Calculated properties

| crystal | symmetry | system | lab value | theory | remark | highest Γ-point phonon frequency [cm⁻¹] |
|---|---|---|---|---|---|---|
| AlRh₂La₂Si | P4mm | on the lattice of La2Co2AlSi | - | PET-OMat-S (machine-learned potential) | without LO-TO splitting | 342 |
| Sc₂Sr₃O₆ | I4/mmm | - | - | PBEsol | without LO-TO splitting | 674 |
| ScAlN2 | C2/m | - | - | PBEsol | without LO-TO splitting | 700 |
| GaNi₃Si₂ | P6/mmm | - | - | PBEsol | without LO-TO splitting | 416 |
| D022 tantalum trialuminide | I4/mmm | +2.25% shear strain between [100] and [001] | - | LDA | without LO-TO splitting | 373 |
| Zr₃S₂Se₄ | R3 | -1% uniaxial strain along [0001] | - | PET-OMat-S+D3(BJ) (machine-learned potential) | without LO-TO splitting | 309 |
| NbRhCu4 | F-43m | - | - | PBEsol | without LO-TO splitting | 396 |
| SnZnZr₄ | I422 | - | - | PBEsol | without LO-TO splitting | 238 |
| InGa4Sb2As3 | R3m | - | - | PET-OMat-S (machine-learned potential) | without LO-TO splitting | 242 |
| MoHf₂ | I4/mmm | on the lattice of Ti2Mo | - | r2SCAN | without LO-TO splitting | 200 |
| SnHf₂S₃Se₃ | P3m1 | -1.5% biaxial strain in the (0001) plane | - | r²SCAN+D3(BJ) | without LO-TO splitting | 361 |
| B3 aluminum antimonide | - | -1.2% biaxial strain in the (001) plane | unstrained AlSb (F-43m): highest zone-centre phonon = 319 cm⁻¹ (infrared reststrahlen reflectivity) | r2SCAN | without LO-TO splitting | 322 |